[PBE] tetragonal Ga₂SeSi in I4̄2d: total magnetic moment per atom = 0.00 μB/atom
[r2SCAN] orthorhombic CoOsRe in Ama2, no spin: G = 187 GPa, modulus of elasticity = 481 GPa
[an optimally tuned hybrid with spin-orbit coupling] LiInS2 in Pna21: calculated band gap = 4.01 eV; vs observed: band gap = 3.72 eV (orthorhombic wurtzite-type (beta-NaFeO2 type), single crystal, 80 K, optical absorption edge)
[r2SCAN+rVV10] trigonal Mn₂Sb₂Te₅ in P3̄m1: total magnetic moment per atom = 0.00 μB/atom
[r2SCAN+rVV10] tetragonal Cl₆CoCs₂Hg in I4/mmm: ΔHf = -1.55 eV/atom
[r2SCAN] hexagonal AgPb₃Zr₅ in P6₃/mcm: ΔHf = -0.34 eV/atom
[DD-r2SCANH with spin-orbit coupling] rhombohedral Lu₂O₆Sr₃ in R3̄c: calculated band gap = 6.26 eV
[r2SCAN] rhombohedral AuClLi₂ in R3̄m: volume per atom = 17.6 A^3/atom
[r2SCAN] NaAuO2 in Cmcm: density ρ = 7.13 g/cm^3, decomposition energy ΔEd (compound minus competing phases) = 42 meV/atom, E_coh = 3.40 eV/atom
[r2SCANh] tetragonal H₂Na₂Pd in I4/mmm: density ρ = 3.65 g/cm^3
[r2SCAN] monoclinic LaOSbSe₂ in P2₁/m: calculated band gap = 0.25 eV; vs observed: LaOSbSe2 (P4/nmm): band gap = 1.0 eV (powder, diffuse reflectance)
[r2SCAN+rVV10] monoclinic AlKNi₂O₆ in C2/m: density ρ = 3.66 g/cm^3, E_coh = 4.95 eV/atom
[r2SCAN] CsCu2F7 in P2/c: ΔHf = -1.97 eV/atom
[r2SCAN+D4] trigonal BiI₆Y in P312: total magnetic moment per atom = 0.00 μB/atom
[HSE06] CsK3F4 in I-43m: volume per atom = 21.5 A^3/atom
[PBE] monoclinic LuO₆Sr₂Ta in P2₁/c: volume per atom = 14.1 A^3/atom
[PBEsol+DMFT at 600 K with a fixed double counting, paramagnetic] monoclinic HgPdS₄V₂ in C2/m, double counting: fixed, kelvin: 600: calculated paramagnetic-phase band gap from dynamical mean-field theory = 0.0 eV, DMFT mass enhancement 1/Z = 1.3, coefficient of the T-linear electronic heat capacity per formula unit in DMFT = 15.0 mJ/(mol K²), maximum single-axis long-lived local moment of the paramagnetic phase from DMFT = 0.3 Bohr magnetons, maximum root-mean-square z component of the instantaneous local moment in DMFT = 1.86 Bohr magnetons
[HSE06] tetragonal PbRa₄Te₅ in I4/mmm: calculated band gap = 1.95 eV
[r2SCAN] hexagonal Lu₃PdPt₂Sn₃ in P6̄2m: total magnetic moment per atom = 0.00 μB/atom
[r2SCAN] trigonal CN₂Ta₆ in P3̄1m: G = 139.6 GPa, modulus of elasticity = 362 GPa
[r2SCAN] hexagonal KPt₂Zn₃ in P6/mmm: total magnetic moment per atom = 0.00 μB/atom
[r2SCAN] trigonal GeNa₂O₆Te in P3̄1c: volume per atom = 12.0 A^3/atom; vs observed: volume = 11.96 Å³/atom (diffraction)
[r2SCAN] Sr2Ca2Ni3C5 in C2/m: calculated band gap = 0.00 eV
[r2SCAN+rVV10] Na2MgF4 in I4/mmm: calculated band gap = 6.84 eV
[r2SCAN+U] La4Mn2PdPtO12 in P-1: site magnetic moment (max.) = 3.91 Bohr magnetons, μ0M = 0.00 T, energetic preference for ferromagnetism over the lowest-lying alternative ordering = -52 meV per magnetic atom
[PBE] orthorhombic PbPd₅Pt₄ in Cmmm: volume per atom = 16.2 A^3/atom
[r2SCAN] trigonal diuranium trioxide in P3̄m1: site magnetic moment (max.) = 2.05 Bohr magnetons, μ0M = 0.00 T, magnitude of the spin polarisation of the Fermi-level density of states = 0.0 %, energetic preference for ferromagnetism over the lowest-lying alternative ordering = -101 meV per magnetic atom
[r2SCAN] spinel cadmium thioaluminate: calculated band gap = 3.02 eV; vs observed: CdAl2S4 (I-4): band gap = 3.82 eV (single crystal, 295 K, transmittance and reflectance)
[r2SCAN+U] trigonal CrF₆NaV in P312: density ρ = 3.45 g/cm^3
[r2SCAN] orthorhombic BeCN₂ in Cmc2₁, no spin: ΔHf = -0.60 eV/atom
[r2SCAN] half-Heusler hafnium nickel tin in F4̄3m: density ρ = 10.53 g/cm^3, decomposition energy ΔEd (compound minus competing phases) = -199 meV/atom, E_coh = 5.44 eV/atom; vs observed: density = 10.5 g/cm³ (AgAsMg type, powder, X-ray density)
[PBE+U] monoclinic Co₂F₁₀Mn₃ in C2/m: density ρ = 3.82 g/cm^3